DFT results

When TiMo2TaSi4 [Pmm2] (-3% uniaxial strain along [010]) is calculated with PET-OMAD-S (machine-learned potential) (remark: without LO-TO splitting), the highest Γ-point phonon frequency is 451 cm-1.
We ran r²SCAN on tetragonal Be4CdTe5 [I-4m2] (remark: without LO-TO splitting) and found that its highest Γ-point phonon frequency is 512 cm-1.
We ran r²SCAN on 2H-ScCuO2 [P63/mmc] (ε_[1-100] = -1%, uniaxial) (remark: without LO-TO splitting) and found that its highest Γ-point phonon frequency is 746 cm-1.
We ran r²SCAN on monoclinic ordered Ba0.5Sr0.5ScTe3 [Cm] (remark: without LO-TO splitting) and found that its highest Γ-point phonon frequency is 216 cm-1.
We ran HSE06 on B19 TiPt [Pmma] (+2% biaxial strain in the (001) plane) (remark: without LO-TO splitting) and found that its highest Γ-point phonon frequency is 243 cm-1.
When unstrained SiS2 (bulk chain structure of edge-sharing tetrahedra, Ibam) is measured, the highest zone-centre phonon is 630 cm⁻¹ (Raman). We ran PBEsol+D3(BJ) on orthorhombic silicon disulfide [Ibam] (ε_[100] = +1.5%, uniaxial) (remark: doubtful: it relaxed to a cell whose proportions differ from the given one's by over 8%; without LO-TO splitting) and found that its highest Γ-point phonon frequency is 615 cm-1.
We ran PET-OMat-S (machine-learned potential) on cubic ScPdP [F-43m] (remark: without LO-TO splitting) and found that its highest Γ-point phonon frequency is 248 cm-1.
When AgSbSe2 [Pnma] (on the lattice of AgSbS2) is calculated with GGA-PBEsol (remark: without LO-TO splitting), the highest Γ-point phonon frequency is 254 cm-1.
When hexagonal iron monoboride (FeB) [P-6m2] ((11-20) biaxial strain, ε = +0.75%) is calculated with HSE06 (remark: without LO-TO splitting), the highest Γ-point phonon frequency is 634 cm-1.
We ran PET-MAD-S 1.6+D3(BJ) (machine-learned potential) on monoclinic Ca6S5 [C2/m] (remark: without LO-TO splitting) and found that its highest Γ-point phonon frequency is 266 cm-1.
We ran GGA-PBEsol on trigonal CaBi2O6 [P-31m] (remark: without LO-TO splitting) and found that its highest Γ-point phonon frequency is 561 cm-1.
We ran r²SCAN on trigonal Pd2In3 [P-3m1] (ε_[0001] = -1.2%, uniaxial) (remark: doubtful: the k-mesh, or the interpolation on it, may be too coarse; without LO-TO splitting) and found that its highest Γ-point phonon frequency is 185 cm-1.